DFT results

compound; symmetry; case; theory; remark; result; experiment
Cd1 Co2 O3; C2/m, #12; +2% biaxial strain in the (001) plane, other dimensions held; PET-OMat-S (machine-learned potential); doubtful; "energy relative to the unstrained cell 8.883 meV/atom; mean in-plane stress, positive in tension 6.171 GPa"; -
Br2 Sn1; Pnma, #62; -1.2% biaxial strain in the (001) plane; rev-vdW-DF2; doubtful; hole mass (harmonic mean over directions) 1.739 m_e; -
rock-salt LaSe; -; -; DFT (PBE); -; volume 28.4 Å³/atom; volume 27.65 Å³/atom (diffraction)
Ba2 O6 Ti1 Zr1; Pmm2, #25; at 6 GPa; rigid-ion Morse (force field); doubtful; volume 13.4 Å³/atom; -
monoclinic HfO2; P21/c; -; r²SCAN+rVV10; doubtful: it includes the strain energy of another functional's geometry; energy relative to the Pca21 structure -16.58 meV/atom; -
Cu1 S3 Sc1 Sr1; Cmcm, #63; on the lattice of SrLuCuS3; DFT (PBEsol); -; "mean distance to the nearest neighbour 2.468 Å; mean distance from the Sc site to its 6 nearest neighbours 2.630 Å"; -
C3 Hf2 W2; R-3m, #166; -; DFT (PBE); -; density of states within about 0.2 eV of the Fermi level 0.482 states/eV per atom; -
Bi2 S3; -; ultrathin sheet, +1.5% uniaxial strain along a shortest lattice vector; DFT (PBE); -; "energy relative to the unstrained cell 1.251 meV/atom; uniaxial stress, positive in tension 0.986 N/m"; -
InBAlN3; P3m1; -; PBE0; -; calculated band gap 2.79 eV; -
Ba2 O9 Sn1 Ti3; P4/mmm, #123; -; DFT (PBEsol); -; mean electron mass 0.60 m_e; -
Ag2 Ga1 In1 Te4; C2, #5; -; DFT-LDA; -; volume 30.5 Å³/atom; -
Al2 As1 Sb1; R3m, #160; +2.25% shear strain between [1-100] and [0001]; HSE06@PBE; -; calculated smallest direct gap 0.950 eV; -
Hf3 N4 Zr1; C2/m, #12; -3% uniaxial strain along [010]; r2SCAN meta-GGA; -; calculated band gap 0.00 eV; -
Co3 Mg1 O4; Pm, #6; -; SevenNet-l3i5 (machine-learned potential); -; volume 12.3 Å³/atom; -
Cu1 Na1 Ni1 O2; Pnma, #62; -; PBE+U; -; energy of formation -0.94 eV/atom; -
Ba2 F3 Hf2 P3; P-6m2, #187; -; DFT (PBE); -; calculated band gap 0.00 eV; -